AlBiO3 (Pcca, orthorhombic), (001) surface, 9.8 Å film by HISS+SOC -> valence band maximum below the vacuum level 6.44 eV
LaLuO3 (P3m1), (11-20) surface, 7.5 Å film by DFT-LDA -> valence band maximum below the vacuum level 4.49 eV
Cl4Cs2Mg (I4/mmm, tetragonal), (100) surface, 12.6 Å film by r²SCAN -> valence band maximum below the vacuum level 5.95 eV
brannerite (O6Ti2U), (110) surface, 10.3 Å film by r²SCAN -> valence band maximum below the vacuum level 4.56 eV
Ga2MgN4Si (I-42m, tetragonal), (100) surface, 9.1 Å film by HSE -> valence band maximum below the vacuum level 6.59 eV
K2PtSb2 (Cmcm, orthorhombic), (100) surface, 6.9 Å film by GGA-PBEsol -> valence band maximum below the vacuum level 2.56 eV
GdRbTe4 (P4/nbm, tetragonal), (100) surface, 10.1 Å film by PBEsol+SOC -> valence band maximum below the vacuum level 4.50 eV
Ge4SiSn (Cm, monoclinic), (010) surface, 6.1 Å film, hydrogen-capped by r²SCAN -> valence band maximum below the vacuum level 4.74 eV
wolframite-type InNbO4, (001) surface, 10.3 Å film by optB86b-vdW -> valence band maximum below the vacuum level 6.92 eV
S6Sn2Ti, sheet by rev-vdW-DF2 -> valence band maximum below the vacuum level 6.92 eV
In7GaSe5S3 (Pm), sheet, 1 layer by HISS (remark: doubtful) -> valence band maximum below the vacuum level 6.81 eV
ordered In0.4Ga0.6P (I-4m2, tetragonal), (100) surface, 7.9 Å film by HSEsol+SOC -> valence band maximum below the vacuum level 5.66 eV
BaMg2S3 (Immm, orthorhombic), (010) surface, 7.7 Å film by GAM -> valence band maximum below the vacuum level 4.46 eV
HfS4Sn (Pmc2_1, orthorhombic), sheet, 3 layers by HSE06+D3 -> valence band maximum below the vacuum level 7.25 eV
Br4HgTl2 (C2/m, monoclinic), (001) surface, 14.8 Å film by r²SCAN -> valence band maximum below the vacuum level 6.04 eV
WTiO4 (P21212), (100) surface, 9.3 Å film by r²SCAN -> valence band maximum below the vacuum level 5.50 eV
Se4SnTi (P2/c, monoclinic), sheet, 2 layers by r²SCAN -> valence band maximum below the vacuum level 6.04 eV
As2NaPb2Rb (P3m1, trigonal), (11-20) surface, 10.7 Å film by r²SCAN -> valence band maximum below the vacuum level 3.48 eV
AlIn4P3Sb2 (I-4m2, tetragonal), (100) surface, 6.4 Å film by HSE -> valence band maximum below the vacuum level 4.99 eV
BaSe3Si (C2/m, monoclinic), (001) surface, 16.0 Å film by rev-vdW-DF2 -> valence band maximum below the vacuum level 5.14 eV
O3SnSr (R-3c, rhombohedral), (11-20) surface, 11.5 Å film by r²SCAN -> valence band maximum below the vacuum level 6.44 eV [experiment: O3SnSr (Pnma): ionisation energy = 7.923 eV (film, 11 nm, in situ UPS)]
ErH3O3 (P6_3/m, hexagonal), (0001) surface, 7.0 Å film by GGA-PBEsol (remark: not the ground state) -> valence band maximum below the vacuum level 4.51 eV
Co3CsO6 (C2/m, monoclinic), (100) surface, 9.4 Å film by HISS (remark: doubtful: this k-mesh is coarse for a metal) -> valence band maximum below the vacuum level 6.59 eV
S4ScTa (P2/m, monoclinic), sheet, 2 layers by vdW-DF -> valence band maximum below the vacuum level 6.25 eV
CdSe (P4_2/mnm, tetragonal), (110) surface, 7.9 Å film by HSE -> valence band maximum below the vacuum level 6.55 eV [experiment: CdSe (phase not stated): ionisation energy = 6.62 eV (single crystal, (110) face, 1x1 surface)]
Sr3SiCl2 (Immm), (100) surface, 12.2 Å film by HSE -> valence band maximum below the vacuum level 2.60 eV
CaCoH6Li (F-43m, cubic), (110) surface, 7.1 Å film by DFT-LDA -> valence band maximum below the vacuum level 5.10 eV
Ga6Te3SeS2 (Cm), sheet, 2 layers by rVV10 (remark: doubtful) -> valence band maximum below the vacuum level 5.17 eV
Ca2O6PbSn (P2_1/c, monoclinic), (010) surface, 11.6 Å film by HSEsol -> valence band maximum below the vacuum level 7.26 eV
YCuP (I41md), (110) surface, 5.5 Å film by GGA-PBEsol -> valence band maximum below the vacuum level 3.49 eV
SSb2Se2 (R3m, rhombohedral), sheet, 1 layer by PBEsol+D3 (remark: doubtful) -> valence band maximum below the vacuum level 6.04 eV
Cd3MgS3Se (P3m1, trigonal), (11-20) surface, 4.1 Å film by GGA-PBEsol -> valence band maximum below the vacuum level 6.19 eV